Calculated properties

[revPBE] wurtzite indium(III) phosphide, uniaxially strained by +1.5% along [0001] (remark: without LO-TO splitting): maximum zone-center phonon frequency (no LO-TO splitting) = 302 cm⁻¹; vs lab value: unstrained InP (zinc blende (B3), F-43m): highest zone-centre phonon 306.9 cm⁻¹ (confocal micro-Raman)
[PET-OMat-S (machine-learned potential)] Hf3P2S3 in P-62m (remark: without LO-TO splitting): maximum zone-center phonon frequency (no LO-TO splitting) = 396 cm⁻¹
[MACE-MPA-0 (machine-learned potential)] YLaSi2O7 in C2 (remark: without LO-TO splitting): maximum zone-center phonon frequency (no LO-TO splitting) = 982 cm⁻¹
[PET-OMAD-S (machine-learned potential)] TiW in Cmmm, +1% biaxial strain in the (010) plane (remark: without LO-TO splitting): maximum zone-center phonon frequency (no LO-TO splitting) = 228 cm⁻¹